Q: What does DFT-r2SCAN give for NbBeSi [Pnma]?
A: The formation energy is -0.5 eV atom⁻¹.

Task: estimate the r²SCAN+U result for FeNdSrO₄ [Cmcm, #63].
Answer: mass loss as O₂ in the first decomposition step 2.3 %

Q: What does DFT-r2SCAN give for AlSrLiP₂ [I4̄m2, #119]?
A: The formation energy is -1.0 eV atom⁻¹.

Task: estimate the DFT-r2SCAN result for V₅Ge₂Si [I4/mcm, #140].
Answer: highest magnetic moment on any atom 0.77 μB, Js 0.00 T, absolute spin polarisation at the Fermi level 0.0 % and lowest energy among non-FM spin configurations, referenced to FM -6 meV per magnetic atom

Q: What does DFT-r2SCAN give for NiPtAl3 [P-3m1]?
A: The formation energy is -0.8 eV atom⁻¹.

Q: What does r²SCAN+U+rVV10 give for CrSrTeO₆ [P4̄2₁m, #113]?
A: The total magnetic moment per atom is 0.0 μB per atom.

Q: What does DFT-r2SCAN give for Fe₂La₂O₃S₂ [I4/mmm, #139]?
A: The volume per atom is 16 Å³/atom.

Q: What does DFT-r2SCAN give for BePdLi [P4mm, #99]?
A: The shear modulus G is 26 GPa and the modulus of elasticity in tension is 66 GPa.

Task: estimate the DFT-PBEsol result for Cu₂BaAs₂ [I4/mmm, #139].
Answer: total magnetic moment per atom 0.0 μB per atom

Task: estimate the DFT-HSE06 result for Tl2BiF5 [Cmcm].
Answer: calculated smallest direct gap 4.53 eV

Q: What does an optimally tuned hybrid with spin-orbit coupling give for PtCs₂P₂ [Cmcm, #63]?
A: The calculated electronic band gap is 1.6 eV.

Q: What does DFT-r2SCAN give for Mn₂Cs₂PN [P4mm, #99]?
A: The highest magnetic moment on any atom is 3.24 μB, the Js is 0.00 T, the absolute spin polarisation at the Fermi level is 0.0 % and the lowest energy among non-FM spin configurations, referenced to FM is -491 meV per magnetic atom.

Task: estimate the r²SCAN+U result for V₂PbBaO₆ [Pmm2, #25].
Answer: calculated smallest direct gap 1.21 eV

Q: What does DFT-r2SCAN give for Ni2Ga3 [P-3m1]?
A: The shear modulus G is 76.8 GPa and the modulus of elasticity in tension is 196 GPa.

Experimentally, WFeCl5 (C2/c) has a volume of 22.21 Å³/atom (298 K, diffraction).
Q: What does r²SCAN+U+rVV10 give for WFeCl₅ [C2/m, #12]?
A: The volume per atom is 24 Å³/atom.

Task: estimate the r²SCAN+U result for Ni₅Li₃O₁₀ [C2/m, #12].
Answer: formation energy -1.2 eV atom⁻¹

Q: What does DFT-r2SCAN give for FeMnW [Imma, #74]?
A: The volume per atom is 13 Å³/atom.

Task: estimate the r²SCAN+rVV10 result for NaH2S2O7F [P-1].
Answer: total magnetic moment per atom 0.0 μB per atom

Task: estimate the DFT-r2SCAN result for AlRb₃F₆ [C2/m, #12].
Answer: volume per atom 17 Å³/atom

Task: estimate the DFT-HSE06 result for ScLaN₂ [P6₃/mmc, #194].
Answer: formation energy -1.6 eV atom⁻¹

Task: estimate the DFT-r2SCAN result for Os₂Ru₃Pa₂B₄ [Fmmm, #69] (remark: the magnetic order is undecided).
Answer: highest magnetic moment on any atom 0.43 μB, Js 0.00 T, absolute spin polarisation at the Fermi level 0.0 % and lowest energy among non-FM spin configurations, referenced to FM -0.4 meV per magnetic atom

Q: What does DFT-r2SCAN give for RbGeH3 [Pnma]?
A: The density is 2.87 g/cm³, the energy relative to competing phases is -37 meV atom⁻¹ and the cohesive energy of the solid is 2.52 eV atom⁻¹.

In the lab, CdBr2 (R-3m) shows a band gap of 4.47 eV and a density of 5192 kg/m³, or 5.192 g/cm³ (298 K).
Task: estimate the HSE06+D3 result for CdCl2-type CdBr2 [R-3m].
Answer: calculated smallest direct gap 4.25 eV and density 5.30 g/cm³

Task: estimate the r²SCAN+rVV10 result for CuC₃NH₄I [P1̄, #2].
Answer: formation energy -0.1 eV atom⁻¹